Comparing methods with experiment: volume

### BaW2TeO9 (P21)
| source | value | notes |
|---|---|---|
| DFT-r2SCAN | 14.13 Å³/atom | calculated |
| experiment | 13.97 Å³/atom | 293 K, diffraction |

### C10H10O6 (P-1)
| source | value | notes |
|---|---|---|
| r²SCAN+rVV10 | 8.6 Å³/atom | calculated |
| experiment | 9.31 Å³/atom | 296 K, diffraction |

### CsBa2Cr2F11 (I4/mmm)
| source | value | notes |
|---|---|---|
| DFT-PBE | 17.92 Å³/atom | calculated |
| r²SCAN+U | 17.23 Å³/atom | calculated |
| DFT-r2SCAN | 17.17 Å³/atom | calculated |
| experiment | 17.24 Å³/atom | 293 K, diffraction |

### MgMoTeO6 (P21212)
| source | value | notes |
|---|---|---|
| rev-vdW-DF2 | 13.16 Å³/atom | calculated |
| DFT-r2SCAN | 13.22 Å³/atom | calculated |
| DFT-PBE | 14.28 Å³/atom | calculated |
| experiment | 13.12 Å³/atom | 296 K, diffraction |

### C6H8O3 (P21/c)
| source | value | notes |
|---|---|---|
| r²SCAN+rVV10 | 8.14 Å³/atom | calculated |
| experiment | 8.67 Å³/atom | 100 K, diffraction |

### NaC2N3 (P21/c)
| source | value | notes |
|---|---|---|
| DFT-r2SCAN | 12.42 Å³/atom | calculated |
| experiment | 12.49 Å³/atom | 295 K, diffraction |

### C12H12F4O8Zn (P-1)
| source | value | notes |
|---|---|---|
| r²SCAN+rVV10 | 9.53 Å³/atom | calculated |
| experiment | 10.09 Å³/atom | 296 K, diffraction |

### UReB3 (P63/mmc)
| source | value | notes |
|---|---|---|
| DFT-PBEsol | 11.12 Å³/atom | calculated |
| r²SCAN+SOC | 11.33 Å³/atom | calculated |
| DFT-r2SCAN | 11.33 Å³/atom | calculated |
| experiment | 11.40 Å³/atom | diffraction |